DFT results

HISS predicts that a Se dopant on an O site (site 4 of 4) in SrAl4O7 (C2/c, no. 15) (1/14 substitution) has a computed widest gap near the Fermi level of 5.336 eV and a computed gap between filled and empty levels of 5.336 eV. In experiments on SrAl4O7 (C2/c), the optical gap is 5.11 eV (powder, doped with 15% Dy3+, combustion synthesis, UV absorption).
MS-PBEl gives AgAuCu4I4Br4 (Imm2, no. 44) a computed band gap of 0.00 eV.
HSE gives Ta2NbWC4 (11-20) (R3m, no. 160) (slab thickness = 6.2 Å) a density of states within about 0.2 eV of the Fermi level of 0.265 states/eV per atom.
GGA-PBEsol predicts that a Zn dopant on a Ni site in LaNiO3 (Imma, no. 74) (1/8 substitution) (remark: doubtful: two programs disagree under PBEsol) has a net spin moment of the cell of 1.199 μB.
HSE03 predicts that InAl3As2Sb2 (11-20) (P3m1, no. 156) (slab thickness = 4.2 Å) has a computed band gap of 2.09 eV.
OFR2 predicts that the (10-10) surface of Pd6Sn2Si (P-62m) (18.0 Å film) has a work function of 4.52 eV.
PET-MAD-S 1.6 (machine-learned potential) predicts that BaCa7Pb16 (Pm, no. 6) has an elastic Debye temperature of 111.4 K.
r²SCAN predicts that Sr2SiO4 (010) (Fddd, no. 70) (slab thickness = 5.1 Å) has a surface energy of 0.71 J/m².
r²SCAN predicts that a neutral S vacancy in MnIn2S2Se2 (C2) (35-atom cell) has a net spin moment of the cell of 25 μB and a largest spin moment on one atom of 4.380 μB.
r²SCAN predicts that Ba3La6Co2Cu (P-31m, no. 162) has a density of states within about 0.4 eV of the Fermi level of 1.196 states/eV per atom and a highest zone-centre vibration of the computed cell of 142.2 cm⁻¹.
r²SCAN+D3(BJ)-ATM predicts that CrB-type NbB (100) (Cmcm, no. 63) (slab thickness = 8.2 Å) has a surface energy of 4.33 J/m².
r²SCAN gives SrPdIn4 (Cmcm, no. 63) a density of states within about 0.4 eV of the Fermi level of 0.367 states/eV per atom, a shear modulus (Hill average) of 27.51 GPa, a Young's modulus (Hill average) of 70.97 GPa, a Poisson's ratio (Hill average) of 0.290, a longitudinal speed of sound in a polycrystal of 3.563 km/s and a transverse speed of sound in a polycrystal of 1.938 km/s.
HSE gives HfZr5Ru4 (P4/mmm, no. 123) a computed band gap of 0.00 eV.
r²SCAN gives NbAs2 (C2/m) a lattice constant a of 9.371 Å, a lattice constant b of 3.415 Å, a lattice constant c of 7.836 Å, a density of 7.386 g/cm³, a mean distance to the nearest neighbour of 2.609 Å and a β of the conventional cell of 119.5 °. In experiments on it, a = 9.356, c = 7.797 Å (monoclinic C12/m1, powder XRD, on the paper's own axes) and the density is 7.41 g/cm³ (monoclinic).
HISS predicts that K3Na2I5 (Immm, no. 71) has a computed smallest direct gap of 5.061 eV.
r²SCAN+D3(BJ) gives a Sc dopant on a Ba site in BaCaO2 (Pnma, no. 62) (1/8 substitution) a net spin moment of the cell of 1 μB and a largest spin moment on one atom of 0.065 μB.